Simulation summary

Task: estimate the r2SCAN meta-GGA result for HgSO₄ (mercury(II) sulfate) (Pmn2₁).
Answer: unit-cell parameter a 6.642 Å, cell parameter along the b axis 4.792 Å and unit-cell edge length c 4.845 Å
When it is measured, a = 6.581, b = 4.785, c = 4.821 Å (diffraction, on the paper's own axes).